First-principles data

Formula & Symmetry & observed & Theory & Result \\
\hline
hexagonal Sr$_{3}$GaN$_{3}$ & P6$_{3}$/m & volume = 19.25 Å³/atom (235 K, diffraction) & HSE & cell volume per atom 19.1 Å³ per atom \\
orthorhombic CsRb$_{2}$BiO$_{4}$ & Pmn2$_{1}$ & - & r²SCAN+rVV10 & wavenumber of the most intense Raman band 641 cm⁻¹; absolute Raman efficiency of the dominant line at wavenumbers greater than 50 cm⁻¹ 187.6 10⁻⁹ per cm and steradian; combined scattering efficiency of all Raman peaks above 50 cm⁻¹ (longitudinal optical phonons omitted) 827.8 10⁻⁹ per cm and steradian; contribution of the strongest Raman mode to the total peak area above 50 cm⁻¹ (without longitudinal optical modes) 23 %; maximum phonon frequency ω$_{max}$ at the Gamma point (no NAC) 642 cm⁻¹ \\
ScZr2Te & I-4 & - & r²SCAN & ΔE$_{f}$ -0.64 eV per atom \\
tetragonal ordered PtIn$_{0.5}$Al$_{0.5}$ & I4/mcm & - & GGA-PBE & net magnetic moment μ 0.00 μ_B/atom \\
monoclinic AlSbI$_{5}$ & C2 & - & r²SCAN+rVV10 & theoretical density 4.27 g/cm³; formation energy with respect to competing phases 29 meV atom⁻¹; cohesive energy E$_{c}$ 2.50 eV per atom \\
orthorhombic Ta$_{2}$Be$_{2}$Si & Cmcm & - & r²SCAN+rVV10 & cell volume per atom 12.7 Å³ per atom \\
rhombohedral Pt$_{3}$Bi$_{2}$Te$_{2}$ & R-3m & - & r²SCAN+rVV10 & net magnetic moment μ 0.00 μ_B/atom \\
cubic Sc$_{2}$PtZn & Fm-3m & - & r²SCAN & ρ$_{ph}$(300 K) along the best-conducting direction (r2SCAN) 29.43 μΩ·cm; ρ$_{max}$/ρ$_{min}$ over crystal directions in r2SCAN 1; r2SCAN electron-phonon resistivity at 77 K in the Ziman approximation 6.07 μΩ·cm; r2SCAN phonon-limited TCR at 300 K 0.35 % per K; electron transport lifetime τ$_{tr}$ at 300 K (Drude model, r2SCAN) 8.1 fs; ħω_p (r²SCAN) 4.52 eV \\
trigonal TlGe$_{3}$TeI$_{5}$ & P3m1 & - & r²SCAN & cell volume per atom 36.7 Å³ per atom \\
orthorhombic RbPd$_{5}$P$_{3}$ & Cmcm & - & a learned potential, quasi-harmonic to first order, on a structure that the potential relaxed and DFT didn't & average linear thermal expansion coefficient at 300 K (machine-learning potential) 15.5 ×10⁻⁶ K⁻¹; average Grüneisen parameter at 300 K from a machine-learning potential 2.02; thermal pressure coefficient αK_T at 300 K (MLIP) 4.52 MPa/K; MLIP-predicted coefficient of thermal expansion α$_{a}$ at 300 K 8.8 ×10⁻⁶ K⁻¹; b-axis CTE at 300 K (ML potential) 20.3 ×10⁻⁶ K⁻¹; MLIP-predicted c-axis CTE at 300 K 17.3 ×10⁻⁶ K⁻¹ \\
K2LiBP2 & P21/c, No. 14 & - & HSE & calculated lowest direct bandgap 2.37 eV \\
pretulite (ScPO$_{4}$) & - & volume = 10.50 Å³/atom (diffraction) & r²SCAN+rVV10 & cell volume per atom 10.4 Å³ per atom \\
orthorhombic HCN & Imm2 & - & BSE on r²SCAN & N K-edge linear dichroism 15.782 Mb; redshift of the first nitrogen K-edge peak from the conduction band onset by the Bethe-Salpeter equation 6.1 eV \\
tetragonal SnF$_{2}$ & - & - & HSE & calculated lowest direct bandgap 4.86 eV \\
rhombohedral InSn & R-3m & - & r²SCAN & net magnetic moment μ 0.00 μ_B/atom \\
tetragonal AgAlSnSe$_{4}$ & I-4 & AgAlSnSe4 (tetragonal): band gap = 1.85 eV & HSE & calculated E$_{gap}$ 2.09 eV \\